DFT results

At the MS2 level, Na₂InSbI₅Br (P1) (remark: doubtful: it includes the strain energy of another functional's geometry) shows a mixing energy relative to Na₂InSbI₆ and Na₂InSbBr₆ in the R3 structure of 4.528 meV/atom.
At the SG4 level, half-Heusler ZrNiGe (F4̄3m) ((001)-plane biaxial strain: +1.5%) shows a calculated lowest direct bandgap of 0.916 eV.
At the optB86b-vdW level, TiCr2 (Fd-3m) (+3% biaxial strain in the (001) plane) shows a mean atomic volume of 13.4 Å^3/atom. Measurements on unstrained TiCr2 (P63/mmc) find a volume of 14.05 Å³/atom (diffraction).
According to r²SCAN, LiTaS₃ (R3c) (remark: doubtful) has a one-third of the trace of the high-frequency dielectric tensor of 11.70 and a directionally averaged long-wavelength refractive index of 3.420.
According to HSE, BaPb₃Se₄ (Cmmm) has a mean atomic volume of 31.1 Å^3/atom.
According to r²SCAN, Ge₃SiO₈ (C2/m) (remark: without LO-TO splitting) has a highest-frequency Γ mode without LO–TO splitting of 879 cm⁻¹.
At the r²SCAN level, Cs2KRbTe2 (P-4m2) shows a lowest optical phonon frequency at Γ (imaginary shown as negative) of 34.41 cm⁻¹, a one-third of the trace of the high-frequency dielectric tensor of 3.263, a directionally averaged long-wavelength refractive index of 1.806 and a Δn (ne − no) of 0.000.
At the r²SCAN level, SrCuGe₃ (I4mm) shows a mean atomic volume of 20.0 Å^3/atom.
According to GGA-PBEsol, NaInSTe (Cc) has a lowest optical phonon frequency at Γ (imaginary shown as negative) of 36.01 cm⁻¹, a one-third of the trace of the high-frequency dielectric tensor of 5.750 and a directionally averaged long-wavelength refractive index of 2.398.
At the LDA level, Ta₂W₂MoN₅ (P3m1) shows an average DOS within approximately ±0.2 eV of the Fermi level of 0.400 states/eV per atom.
According to r²SCAN, Mg₄BiSbN₆ (Cm) has a mass density of 5.077 g/cm3, a mean NN distance of 2.038 Å, a cell length a of 5.941 Å, a b-axis lattice constant of 10.35 Å, a cell length c of 5.448 Å and a ∠(a, c) of the conventional cell of 90.16 degrees.
At the HSE level, LiY₂AuO₂Te₂ (P4̄m2) (+2.4% strain along the [100] axis, no transverse cell relaxation) shows a mean NN distance of 2.535 Å, a shortest bond length from Li to its first coordination sphere of 2.812 Å and a largest Li–ligand distance in the first coordination shell of 2.883 Å.
According to v2-sregTM, Ba₂RuGaO₆ (Fm3̄m) (remark: not the ground state) has a magnetization M of 0.30 μB/atom.
According to r²SCAN+SOC, Y₂LaGaN (P4/mmm) has a mean atomic volume of 23.0 Å^3/atom.
According to r²SCAN, CsGaCdBr6 (P312) (on the lattice of CsScCdBr6) (remark: without LO-TO splitting) has a highest-frequency Γ mode without LO–TO splitting of 192 cm⁻¹.
According to GW (G0W0@HSE06), Li₂CdSnS₃Se (Cm) has a calculated band gap Eg of 3.44 eV.